Q: What does r2SCAN+SOC give for hexagonal intermetallic ThRh₂ (P6₃/mmc, No. 194) (under an applied pressure of 6 GPa)?
A: The volume per atom is 18.2 Å³/atom.
In the lab, ThRh2 (P63/mmc) at ambient pressure shows a volume of 18.09 Å³/atom (diffraction).